Simulation summary

revTPSS gives the C_N defect in In3NAs2 (No. 156) (1 out of 4) (remark: doubtful: it includes the strain energy of another functional's geometry) an energy of substitution of 1.43 eV. DFT (PBEsol) predicts that the (010) surface plane of In2AlAs2Sb (No. 44) (6.5 Å thick film) (remark: doubtful) has an electron work function of 4.67 eV. r2SCAN meta-GGA predicts that the neutral V_Ga defect (next to 3 As and 1 P) in In3Ga2P3As2 (No. 8) (30-atom simulation cell, with respect to the elemental phases) (remark: doubtful) has an E_form of 4.03 eV. PBE+D3(BJ) predicts that a 2D sheet of Mo2S2SeTe (No. 6) (1 layer thick) has a formation energy of -0.60 eV atom⁻¹. DFT (PBE) gives CsKMnH6 (No. 216) an electron band mass of 3.10 mₑ. HSE06@PBE predicts that the (10-11) surface of corundum-type In2O3 (R-3c) (4.6 Å film) has a theoretical energy band gap of 2.37 eV. In the lab, bulk In2O3 (corundum type, R-3c) shows a band gap of 3.0 eV (approximate). r2SCAN meta-GGA gives the (001) surface of GeSiO4 (C2) (6.3 Å film) a mean nearest-neighbor separation of 1.621 angstrom, a film thickness (nucleus to nucleus) of 5.886 angstrom and a shortest interatomic distance of 1.610 angstrom. DFT-LDA gives the (001) surface plane of FeTeS (No. 14) (8.9 Å thick film) (remark: doubtful) an electron work function of 4.87 eV. DFT-LDA gives the (111) surface plane of L12 TiPt3 (No. 221) (13.5 Å thick film) an electronic density of states near the Fermi level (within about 0.2 eV) of 0.416 states/eV per atom. revTPSS gives the B_Si defect in stannite Cu2HgSiTe4 (No. 121) (1 out of 4) (remark: doubtful: it includes the strain energy of another functional's geometry) an energy of substitution of 1.05 eV. MACE-MPA-0+D3(BJ) (machine-learned potential) gives the Zn_Al defect in AlBNP (No. 156) (1 out of 9) an energy of substitution of 3.26 eV. PBE0@PBE gives a 2D sheet of ordered W0.5Mo0.5Se2 (No. 51) (2L) a theoretical smallest direct gap of 2.502 eV. As measured, bulk W0.5Mo0.5Se2 (alloy, P63/mmc) has a smallest direct gap of 1.6 eV (80 K, reflectance). rev-vdW-DF2 predicts that a 2D sheet of arsenic (As) (No. 64) (3L) has an electronic density of states near the Fermi level (within about 0.2 eV) of 0.056 states/eV per atom. PBE+SOC predicts that a 2D sheet of 2H-niobium disulfide (No. 194) (3L) has an electron work function of 6.11 eV. DFT (PBE) gives the neutral P_Ni defect (11-fold site) in dinickel phosphide (Ni2P) (No. 157) (supercell of 27 atoms) an electronic density of states near the Fermi level (within about 0.4 eV) of 0.560 states/eV per atom. WC predicts that the (10-10) surface plane of ZrTa2C3 (No. 164) (5.5 Å thick film) (remark: doubtful: it includes the strain energy of another functional's geometry) has a surface formation energy of 4.09 J m-2. r2SCAN meta-GGA predicts that P substituting for S in PtS (P42/mmc) (6.25% P) has a theoretical largest spacing between adjacent energy levels near the Fermi level of 0.737 eV and a theoretical highest occupied to lowest unoccupied eigenvalue gap of 0.000 eV. When PtS (tetragonal, B17, P42/mmc) is measured, the band gap is 0.64 eV (polycrystal, thermal gap, p-type). TPSS predicts that ordered TiSi0.5Ge0.5 (No. 65) (remark: doubtful: it includes the strain energy of another functional's geometry) has a formation energy of -0.57 eV atom⁻¹. DFT (PBE) predicts that TiNbSiGe (No. 8) has a formation energy of -0.41 eV atom⁻¹. DFT-LDA predicts that the neutral V_N defect (site 1 of 8) in SnGeSi4N8 (No. 6) (supercell of 28 atoms) (remark: doubtful: the moment doesn't fit the electron count, so bands are partly filled on this k-mesh) has a net spin magnetic moment per cell of 0.885 Bohr magnetons and a highest spin magnetic moment among all atomic sites of 0.196 Bohr magnetons. r2SCAN meta-GGA gives the (100) surface plane of TiAl3-type VPt3 (7.7 Å thick film) (remark: doubtful: it includes the strain energy of another functional's geometry) a surface formation energy of 2.40 J m-2. DFT (PBE) gives the (110) surface plane of PtPdAuIn (No. 25) (7.1 Å thick film) an electron work function of 4.81 eV. DFT (PBEsol) predicts that the (001) surface plane of Cu4TiS4 (No. 121) (15.7 Å thick film) has a surface formation energy of 0.34 J m-2. r²SCAN+rVV10 gives the neutral Bi_Te defect (site 5 of 6) in a sheet of ScBiSb2Te6 (supercell of 20 atoms) (remark: doubtful: the moment doesn't fit the electron count, so bands are partly filled on this k-mesh) a net spin magnetic moment per cell of 0.778 Bohr magnetons and a highest spin magnetic moment among all atomic sites of 0.083 Bohr magnetons.